DFT results

formula, space group, system, method, calculated bandgap [eV], expt.
Tl2LaRbBr6, R3, -, evGW@r2SCAN, 6.75, -
stannite SnCdCu2Te4, -, -, HSE, 0.67, -
AuRb2Br, Cmcm, on the lattice of Rb2AuCl, r²SCAN, 0.74, -
CuNa2As, Cmcm, +2% uniaxial strain along [001], r2SCANh, 1.32, -
ordered Mg0.4Zn0.6O, Cm, -, GW (G0W0@HSE06), 4.09, "Mg0.4Zn0.6O (alloy, wurtzite, P63mc): optical gap = 4.35 eV (film, 298 K, direct-gap plot, excitonic edge, barrier layer, optical transmittance)"
1T-SnSe2, P-3m1, "+2.25% uniaxial strain along [1-100], other dimensions held", GAM, 0.69, unstrained SnSe2 (P-3m1): band gap = 1.23 eV (piezoreflectance and absorption)
γ-indium monoselenide, R3m, +2.4% biaxial strain in the (0001) plane, DFT-LDA, 0.21, "unstrained InSe (layered bulk crystal, polytype not specified, R3m): band gap = 1.35 eV (optical transmission)"
PbCs2Se2O8, R-3m, -, HISS, 5.96, -
sodium disulfide, P-1, -, r2SCANh, 2.76, -
WCr3Sb8, P422, -, HSE, 0.00, -
ruthenium tetroxide, I-42m, -, HSE06+D3, 3.79, -
In2ZnCu2Se4S, Cm, -, HSE, 1.02, -